formula & space group & system & method & result & lab value \\
\hline
Hf$_3$Zr$_3$Ti$_2$O$_{16}$ & #5 & biaxially strained by +1% in the (010) plane, cell otherwise fixed & SevenNet-l3i5 (machine-learned potential) & strain energy 2.700 meV/atom; mean in-plane stress (negative in compression) 3.657 GPa & - \\
Y$_2$CuMn$_3$Ge$_4$ & #25 & - & PBE & largest local spin magnetic moment μ$_{spin}$ 2.980 μB & - \\
MnPS3 & C2/m & +3.6% shear strain between [010] and [100] & rev-vdW-DF2 & largest local spin magnetic moment μ$_{spin}$ 4.152 μB; strain energy 2.617 meV/atom; shearing stress (τ) 1.182 GPa & unstrained MnPS3 (monoclinic layered, antiferromagnetic, C2/m): ordered moment 4.43 μB (for Mn, neutron powder diffraction) \\
Gd$_2$CuO$_4$ (gadolinium copper oxide) & #139 & - & PBEsol & magnetic moment 2.0 Bohr magnetons per atom & - \\
TaNb$_2$P$_3$ & #43 & sheared by +3% between the [010] and [001] axes & MACE-MPA-0 (machine-learned potential) & strain energy 4.861 meV/atom; shearing stress (τ) 3.350 GPa & - \\
spinel CdCr2S4 & Fd-3m & spins ferromagnetic & LAK & largest local spin magnetic moment μ$_{spin}$ 3.036 μB & CdCr2S4 (normal cubic spinel, Fd-3m): ordered moment 3 μB (single crystal, for Cr, 2 K, SQUID magnetometry) \\
WMoSe4 & - & sheet, +1.5% uniaxial strain in its plane, at right angles to a shortest lattice vector & PBE & EA 3.9 eV & - \\
LaTaO$_4$ (lanthanum orthotantalate) & #13 & +0.5% uniaxial deformation along [001] & r2SCAN & hole effective mass m$_h$* harmonically averaged over directions 1.901 m_e; strain energy 0.195 meV/atom; σ$_{uniaxial}$ (tensile > 0) 0.923 GPa & - \\